crystal	space group	system	method	remark	result	experiment
LuWN3	P21/m	-	PET-OMAD-S (machine-learned potential)	-	Hill shear modulus 36.77 GPa; Young's modulus (Voigt–Reuss–Hill average) 92.49 GPa; Voigt-Reuss-Hill Poisson ratio ν_VRH 0.258; polycrystalline P-wave velocity 3.468 km s⁻¹; polycrystalline shear wave velocity 1.981 km s⁻¹; elastic-constant Debye temperature TD 270.6 K	-
BaMg2SbBi	P3m1, no. 156	-	DFT-LDA	-	bulk modulus 41 GPa	-
LiAg4Br5	I4/m, no. 87	-	vdW-DF-cx	-	E_form -0.85 eV per atom	-
Pb3HgSe3Te	R3m, no. 160	-	optB88-vdW	-	mean atomic volume 30.4 Å³ per atom	-
K2AcLaSe4	P2/m	-	HSE	doubtful	electron band mass 0.57 m_0	-
HgAsOSe	C2	-	r²SCAN	doubtful: it relaxed to a cell whose proportions differ from the given one's by over 8%	computed smallest valence-to-conduction band gap at the same k-point 2.077 eV	-
H3SBr	R3m, no. 160	-3% uniaxial strain along [1-100]	rVV10	doubtful: it relaxed to a cell whose proportions differ from the given one's by over 8%	mean atomic volume 15.2 Å³ per atom	-
CaAl2C2	P-3m1	-	PET-OMAD-S (machine-learned potential)	-	mean atomic volume 12.8 Å³ per atom	-
Hf4SnC2As	P-6m2, no. 187	-	HSE	-	computed bandgap energy 0.00 eV	-
Fr2PtH2	I4/mmm, no. 139	-	r²SCAN	-	static εr 10.4	-
NbW3	P4/mmm	-	HSE	-	mean atomic volume 16.2 Å³ per atom	-
HfAu2Zn	Fm-3m, no. 225	-	rVV10	-	mean atomic volume 18.4 Å³ per atom	-
ZrNiAuAl	P-6m2	-	r²SCAN	-	D(E) averaged from about 0.2 eV below to about 0.2 eV above EF 0.453 states/eV per atom	-
MgO	P3m1, no. 156	+3.6% shear strain between [1-100] and [11-20]	AM05	-	strain energy per atom 2.021 meV atom⁻¹; shear stress 1.430 GPa	-
ordered Mg0.4Zn0.6O	I4/mmm, no. 139	+3% biaxial strain in the (001) plane	r²SCAN	-	computed smallest valence-to-conduction band gap at the same k-point 3.265 eV	Mg0.4Zn0.6O (alloy, wurtzite, P63mc): optical gap = 4.35 eV (film, 298 K, approximate, excitonic absorption edge, barrier layers, optical transmittance)
TlScCl2F4	C2/m	-	TASK	-	electron band mass 1.41 m_0	-
TaGeAs	P3212	-	rev-vdW-DF2	-	mean atomic volume 16.9 Å³ per atom	-
Sr2TlIO6	R3, no. 146	-	HSE	-	computed bandgap energy 3.62 eV	-
ZrWS4	P-6m2, no. 187	-	HSE06+D3(BJ)	-	E_form -1.23 eV per atom	-
MnP-type PtGe	Pnma	-	GGA-PBEsol	-	mean atomic volume 16.2 Å³ per atom	volume = 16.08 Å³/atom (diffraction)
LiMn3S4F2	P-3m1, no. 164	+2% uniaxial strain along [11-20]	rVV10	-	magnetic moment per atom 1.19 Bohr magnetons per atom	-
Ag2CoSnS4	I-42m, no. 121	-	GGA-PBEsol	not the ground state; without LO-TO splitting	ω_max(Γ) 315 cm^-1	-
scheelite ScVO4	-	-1.5% biaxial strain in the (001) plane	r²SCAN	-	out-of-plane strain normal to (001) 1.489 %	-
AgBiTe2	R-3m, no. 166	-	GGA-PBEsol	-	elastic-constant Debye temperature TD 172.5 K	-